First-principles data

## Zr₂FeMnY₂Ca₂O₁₂(110) (Cc, No. 9)
r2SCAN results
remark: may be polar
surface energy σ: 1.31 J/m2

## CaSi₂O₅ (Pbam, No. 55)
r2SCAN results
volume: 9.5 A^3/atom
expt.: CaSi2O5 (C2/c): volume = 10.00 Å³/atom (diffraction)

## B₃C₁₀N₃ (Cm, No. 8)
HSE06 results
computed energy band gap: 0.73 eV

## V₂Ti₂MgN₅ (C2/m, No. 12), double counting: fixed, bands: r2scan, kelvin: 600
r2SCAN+DMFT at 600 K with a fixed double counting results
percentage of magnetic-ion-derived states at the poorer edge of the DMFT gap Eg, reported as 0 if Eg is zero or set by a wide band: 0.00 %